DFT results

DFT-PBE run on Ni3Au (Fm-3m) finished: formation energy = 0.2 eV per atom
WC run on SrPbTi₂O₆ (Pmm2) (remark: doubtful: it includes the strain energy of another functional's geometry) finished: formation energy = -2.8 eV per atom
DFT-r2SCAN run on rhombohedral KNbO₃ finished: formation energy = -2.8 eV per atom [observed: KNbO3 (orthorhombic perovskite, Amm2): formation enthalpy -1336 kJ/mol (powder, 298 K, oxide melt solution calorimetry with thermochemical cycle)]
DFT-PBEsol run on full-Heusler NbFe2Al (Fm-3m) finished: formation energy = -0.4 eV per atom
DFT-PBEsol run on TlGaAs₂ (P4/mmm) finished: formation energy = 0.1 eV per atom
DFT-PBEsol run on LiAg₂H₆ (P321) finished: formation energy = 0.2 eV per atom
DFT-PBE run on ordered Ba₀.₅Ca₀.₅TiO₃ (Fm3̄m) finished: formation energy = -3.1 eV per atom
DFT-r2SCAN run on TiWO₅ (I4mm) (remark: doubtful: it includes the strain energy of another functional's geometry) finished: formation energy = -2.6 eV per atom
DFT (LDA) run on Ge4S2SeTe (C2/m) finished: formation energy = -0.3 eV per atom
DFT-r2SCAN run on ordered InP₀.₂₅As₀.₇₅ (I4̄2m) finished: formation energy = -0.4 eV per atom
PBE+D3 run on Mg₃Zn₄O₇ (R3m), 43% unlike-species pairs, R3m ordering finished: formation energy = -2.0 eV per atom
PET-OMat-S (machine-learned potential) run on ZrRuSi₂ (P4/mmm) finished: formation energy = -0.4 eV per atom
DFT-PBEsol run on Co₂Ni₂Ag (R3̄m) finished: formation energy = 0.2 eV per atom
DFT-PBEsol run on Na₂TaBiO₆ (P4/mmm) finished: formation energy = -1.8 eV per atom
DFT-r2SCAN run on Au3CuNi2Sn2 (Amm2) finished: formation energy = 0.0 eV per atom
DFT-PBE run on InAl₂P₂As (I4̄m2) (remark: doubtful: it includes the strain energy of another functional's geometry) finished: formation energy = -0.4 eV per atom
MACE-MPA-0+D3(BJ) (machine-learned potential) run on ordered AlTe₀.₃₇₅Se₀.₃₇₅S₀.₂₅ (P3m1) finished: formation energy = -0.5 eV per atom
r²SCAN+rVV10 run on Sr₂SbVO₆ (P4/mmm) (remark: doubtful: it includes the strain energy of another functional's geometry) finished: formation energy = -2.7 eV per atom
DFT-r2SCAN run on BiGe₂InTe₅ (P3m1) (remark: doubtful: it includes the strain energy of another functional's geometry) finished: formation energy = -0.2 eV per atom
DFT-PBE run on α-quartz GeO₂ finished: formation energy = -1.6 eV per atom [observed: formation enthalpy -550 kJ/mol (298 K, thermochemical tables)]
DFT-PBEsol run on ZrMoN₂ (P3m1) finished: formation energy = -1.0 eV per atom
DFT-PBE run on Ru₇Co (P4/mmm) (remark: doubtful: it includes the strain energy of another functional's geometry) finished: formation energy = 0.1 eV per atom
PET-OMat-S (machine-learned potential) run on Cs₄Ti₂S₅ (Cm) finished: formation energy = -1.2 eV per atom
DFT-PBE run on NiAuSn₈ (C222) (remark: doubtful: it includes the strain energy of another functional's geometry) finished: formation energy = -0.1 eV per atom
DFT-PBEsol run on ordered HfGe₀.₅Si₀.₅O₄ (I4̄m2) finished: formation energy = -3.0 eV per atom
DFT-PBE run on La₂O₃ (Pbcn) finished: formation energy = -3.4 eV per atom [observed: La2O3 (A-type, P-3m1): formation enthalpy -1794 kJ/mol]
PET-OMat-S (machine-learned potential) run on CoCu (C2/m), C2/m order finished: formation energy = 0.1 eV per atom
DFT-r2SCAN run on ScAlN2 (P3m1) (remark: doubtful: it includes the strain energy of another functional's geometry) finished: formation energy = -1.7 eV per atom
MS2 run on RbTlSnF6 (P3m1) (remark: doubtful: it includes the strain energy of another functional's geometry) finished: formation energy = -2.4 eV per atom
DFT-PBE run on Ti₂NbPt (Fm3̄m) finished: formation energy = -0.5 eV per atom
DFT-PBEsol run on TiZr₂O₆ (P3̄m1) finished: formation energy = -3.3 eV per atom
DFT-PBE run on KLiBi2O6 (R32) finished: formation energy = -1.0 eV per atom